Calculated properties

Calculations on ordered AgAl0.5In0.5STe in C2 with DFT-PBEsol yield a computed Eg^dir of 0.590 eV.

With DFT-PBEsol, we obtain for BC4CuN4 in P-43m an electron effective mass m* of 2.85 m0.

With DFT-PBEsol, we obtain for Al4FeMn3 in P4/mmm (-3% uniaxial strain along [001]) a ΔE vs. the undeformed cell of 3.498 meV/atom and a uniaxial stress (+ tensile, − compressive) of -2.722 GPa.

With MACE-MPA-0 (machine-learned potential), we obtain for C2CuN3 in Pnma (at 4 GPa) a cell volume per atom of 12.2 A^3/atom.

Calculations on C6H5FN2 in P-1 (at 3 GPa) with rVV10 (remark: doubtful) yield an electron effective mass m* of 5.01 m0.

With PET-MAD-S 1.6+D3(BJ) (machine-learned potential), we obtain for C6H3I3 in P212121 (at 1.5 GPa) (remark: without LO-TO splitting) a top zone-centre optical mode of 3212 cm⁻¹.

Calculations on C3Nb5Se6Ta in Cm with HSE06+D3(BJ) yield a computed band-gap energy of 0.00 eV.

With r²SCANh, we obtain for ordered Hf0.8Ti0.2SSe in P3m1 a computed band-gap energy of 0.86 eV.

With DFT-r2SCAN, we obtain for CeP4Rh4Y3 in C2 (+2% biaxial strain in the (001) plane, other dimensions held) a mean nearest-neighbor separation of 2.580 Å, a shortest Rh–X distance (X in the first shell) of 2.348 Å and a maximum first-shell bond length around rhodium of 2.398 Å.

Calculations on LuMgSn2 in P4/nmm with optB88-vdW yield a N(E) within ~0.2 eV of EF of 0.512 states/eV per atom.

With LDA (VWN), we obtain for Rb2CaMgSb2 in P-4m2 an electron effective mass m* of 0.14 m0.

With PBEsol+D3, we obtain for Ga2Al4P3Sb3 in P-4m2 an electron effective mass m* of 0.14 m0.

With DFT-PBEsol, we obtain for GaLaO3 in Imma a cell volume per atom of 11.7 A^3/atom. Experiment gives GaLaO3 (Pnma) a volume of 11.78 Å³/atom (diffraction).

With GFN1-xTB (tight binding), we obtain for ZrS3 in Cmcm (+1% uniaxial strain along [001]) (remark: doubtful: it relaxed to a cell whose proportions differ from the given one's by over 8%) a computed band-gap energy of 0.89 eV. In experiments on unstrained ZrS3 (P21/m), the band gap is 2.0 eV (roughly, at an unstated temperature).

With DFT-HSE06, we obtain for zinc-blende GaSb in F-43m (-0.8% biaxial strain in the (001) plane) a computed Eg^dir of 0.663 eV. Experiment gives unstrained GaSb (zinc blende, F-43m) a band gap of 0.81 eV (0 K, low-temperature photoluminescence).

Calculations on Al7Mn2 in C2/m with DFT-r2SCAN yield a d_avg (Al site to first-shell neighbours) of 2.797 Å.

With DFT-r2SCAN, we obtain for Sn3GePb10 in R3m a N(E) within ~0.4 eV of EF of 0.238 states/eV per atom.

Calculations on Pb4CdSnS6 in P2/m with optB86b-vdW (remark: doubtful: it includes the strain energy of another functional's geometry) yield a formation energy per atom of -0.65 eV atom⁻¹.

Calculations on I2OS in P21/m with rev-vdW-DF2 yield an electron effective mass m* of 0.59 m0.

Calculations on Hf3Rh2PdAl3 in P-62m (-1% biaxial strain in the (0001) plane) with DFT-PBEsol yield a cell volume per atom of 16.6 A^3/atom.

Calculations on NaCl-type BiSc with DFT-PBEsol yield a N(E) within ~0.4 eV of EF of 0.228 states/eV per atom.

Calculations on Ta3Ru4Zn in R-3m with DFT-r2SCAN yield a N(E) within ~0.2 eV of EF of 0.523 states/eV per atom, an arithmetic mean of the Voigt and Reuss shear moduli of 109.4 GPa, a VRH Young's modulus of 287.7 GPa, a stiffness matrix element C11 of 411.2 GPa, a stiffness matrix element C12 of 179.8 GPa and a stiffness matrix element C13 of 182.7 GPa.

With PET-MAD-S 1.6 (machine-learned potential), we obtain for ordered Ga0.5Al0.5P in P3m1 (+2% biaxial strain in the (0001) plane, other dimensions held) a ΔE vs. the undeformed cell of 9.968 meV/atom and an average in-plane normal stress (+ tensile, − compressive) of 3.754 GPa.

With DFT (LDA), we obtain for O4Pb2Ta in I4/mmm a cell volume per atom of 14.7 A^3/atom.

Calculations on BaCu2S4 in I41/a with DFT-HSE06 yield a N(E) within ~0.4 eV of EF of 0.182 states/eV per atom.

With HISS, we obtain for C26H26Br2N2S3 in P-1 (remark: doubtful) a directionally averaged hole effective mass (harmonic mean) of 7.287 m0.

With r²SCAN+rVV10, we obtain for Fe2NiPdSn4Ta4 in I-4 a computed band-gap energy of 0.61 eV.

Calculations on Li5O4Sb in C2/m with MACE-MPA-0 (machine-learned potential) yield an arithmetic mean of the Voigt and Reuss shear moduli of 42.56 GPa, a VRH Young's modulus of 105.4 GPa, a Poisson's ratio (Hill) of 0.238, a vL (polycrystal) of 6.212 km/s, a polycrystalline transverse sound velocity of 3.643 km/s and a Debye temperature derived from elastic moduli of 534.0 K.

With DFT-r2SCAN, we obtain for NiCuAl4 in P3m1 (-1% biaxial strain in the (10-10) plane) a cell volume per atom of 13.6 A^3/atom.

With MACE-MPA-0 (machine-learned potential), we obtain for corundum-type O3V2 in R-3c (+0.5% biaxial strain in the (11-20) plane) a cell volume per atom of 10.7 A^3/atom. Measurements on unstrained O3V2 (R-3c) find a volume of 9.88 Å³/atom (diffraction).

Calculations on Al2Au5Bi2Co in P3m1 with mBEEF yield a computed band-gap energy of 0.00 eV.

With mBEEF, we obtain for N4SnY2Zn in Pm an electron effective mass m* of 0.13 m0.